Calculated properties

- InP, +2.4% uniaxial deformation along [110]: GW (G₀W₀@PBE) computed electronic band gap 1.04 eV [lab value: unstrained InP (zinc blende, F-43m): band gap = 1.34 eV (300 K)]
- Zn2SSe (P-4m2, no. 115): PBE0@PBE computed electronic band gap 3.49 eV
- cubic BAs (F-43m), at 5 GPa: GFN1-xTB (tight binding) computed electronic band gap 1.18 eV [lab value: BAs (zincblende, F-43m) at ambient pressure: band gap = 1.83 eV (single crystal, UV-Vis transmission)]
- rock-salt RbI (Fm-3m, no. 225): PBE0@PBE computed electronic band gap 5.62 eV [lab value: band gap = 6.2 eV (at an uncertain temperature)]